| compound | space group | system | method | volume per atom [Å^3/atom] | expt. |
|---|---|---|---|---|---|
| Ba2CaGa | Cmmm | - | DFT (r2SCAN) | 45 | - |
| Ba2Mo3N7 | P-421m | - | DFT (r2SCAN) | 18 | - |
| BaSr2Ca | Fm-3m | - | DFT (r2SCAN) | 54 | - |
| RbIF2 | C2/m | - | r2SCAN+rVV10 | 25 | - |
| AuScTe | R-3m | - | DFT (r2SCAN) | 28 | - |
| Mg2ZnO3 | P-3m1 | - | hybrid DFT (HSE06) | 9 | - |
| wurtzite lanthanum mononitride | - | - | DFT (r2SCAN) | 22 | LaN (Fm-3m): volume = 18.30 Å³/atom (diffraction) |
| CuHgSBr | Pmma | - | r2SCAN+D4 | 24 | volume = 23.77 Å³/atom (diffraction) |
| polonium(IV) oxide | P-3m1 | - | r2SCAN+D4 | 16 | PoO2 (Fm-3m): volume = 15.33 Å³/atom (diffraction) |
| Nb4TcSb | P3m1 | - | DFT (PBEsol) | 17 | - |
| CaLuON | P4/mmm | - | hybrid DFT (HSE06) | 14 | - |
| AuGa2Al3 | P4/nmm | no spin | DFT (r2SCAN) | 18 | - |
| LaAgZnAsP | P3m1 | - | DFT (r2SCAN) | 22 | - |
| SrTl3 | Pm-3m | - | DFT (PBEsol) | 29 | - |
| NbTcO6 | P1 | - | vdW-DF-cx | 13 | - |
| BaPr2S4 | P2/m | - | DFT (r2SCAN) | 32 | - |